Simulation summary

| compound | symmetry | system | experiment | method | remark | theoretical smallest direct gap [eV] |
|---|---|---|---|---|---|---|
| O3-NaScO<sub>2</sub> | - | pressurized to 8 GPa | - | HSEsol | - | 6.565 |
| AlBNAs | R3m | pressurized to 4 GPa | - | DFT-HSE06 | - | 1.577 |
| AlPO4 | I-4 | at 12 GPa | - | r2SCAN+D4 | - | 7.569 |
| TiSiC<sub>2</sub> | R3m | - | - | DFT (LDA) | - | 1.318 |
| NaCl-type barium sulphide | - | biaxially strained by -2.4% in the (110) plane, cell otherwise fixed | unstrained BaS (NaCl structure, Fm-3m): smallest direct gap 3.94 eV (2 K, at X) | GW (G₀W₀@PBE) | - | 3.328 |
| SnCN<sub>2</sub> | R-3m | - | - | DFT-PBEsol | - | 1.415 |
| zinc-blende BP | F-43m | - | BP (F-43m): smallest direct gap 4.25 eV (film, photo- and electroreflectance) | GFN1-xTB (tight binding) | - | 3.184 |
| zincblende zinc(II) oxide | - | pressurized to 1.5 GPa | ZnO (zinc blende, F-43m) at ambient pressure: band gap 3.27 eV | DFT (LDA) | - | 0.613 |
| cubic perovskite CsCaBr3 | Pm-3m | - | - | DFT-PBE | - | 4.581 |
| AlBP2 | P-4m2 | -2.25% biaxial strain in the (110) plane | - | GW (G₀W₀@PBE) | doubtful: the step to a band edge, which was taken from another method's bands, may not hold here | 1.224 |
| potassium lithium telluride (KLiTe) | P4/nmm | pressurized to 2 GPa | - | r2SCANh | - | 4.085 |
| wurtzite aluminium phosphide | - | - | AlP (F-43m): smallest direct gap 3.6 eV (298 K) | DFT (LDA) | - | 2.291 |
| T2-MgAl<sub>2</sub>C<sub>2</sub> | - | uniaxial strain ∥ [11-20]: -1% | - | LDA (VWN) | - | 2.936 |
| antifluorite Li2S | Fm-3m | - | - | DFT (LDA) | - | 4.168 |
| 2H-LiNbS<sub>2</sub> | - | - | - | GW (G₀W₀@PBE) | - | 2.068 |
| strontium zinc nitride (Sr<sub>2</sub>ZnN<sub>2</sub>) | I4/mmm | pressurized to 20 GPa | - | DFT-PBEsol | - | 0.558 |
| Mg2GeO4 | Fd-3m | +0.75% biaxial strain in the (001) plane | Mg2GeO4 (spinel, Fd-3m): optical gap 5.1 eV (film, spectroscopic ellipsometry) | AM05 | - | 3.100 |
| zinc-blende AlAs | F-43m | at 8 GPa | AlAs (F-43m) at ambient pressure: smallest direct gap 3.13 eV (Γ point) | GW (G₀W₀@PBE) | - | 3.798 |
| ScAlN2 | P-4m2 | +2% biaxial strain in the (001) plane | - | DFT-r2SCAN | - | 3.318 |
| rhombohedral BaTiO3 | R3m | at 2.5 GPa | BaTiO3 (P4mm) at ambient pressure: smallest direct gap 3.05 eV (298 K, optical absorption) | DFT-PBEsol | - | 2.341 |
| w-boron nitride | - | pressurized to 10 GPa | BN (hexagonal (layered), P63/mmc): smallest direct gap 6.42 eV (film, 300 K, photocurrent excitation spectroscopy) | DFT-PBEsol | - | 8.329 |
| rocksalt calcia | Fm-3m | uniaxial strain ∥ [111]: +1.6% | unstrained CaO (NaCl structure, Fm-3m): smallest direct gap 6.88 eV (2 K, at X) | DFT-PBEsol | - | 3.873 |
| ZnGeN<sub>2</sub> (zinc germanium dinitride) | R-3m | ε<sub>biax</sub> = -1% in the (0001) plane | unstrained ZnGeN2 (Pna21): band gap 3.2 eV (powder, diffuse reflectance at room temperature) | PBE+U | - | 1.158 |
| hexagonal diamond elemental silicon | P6<sub>3</sub>/mmc | ε<sub>biax</sub> = +2% in the (0001) plane | unstrained Si (Fd-3m): smallest direct gap 3.48 eV | HSE06@PBE | - | 1.301 |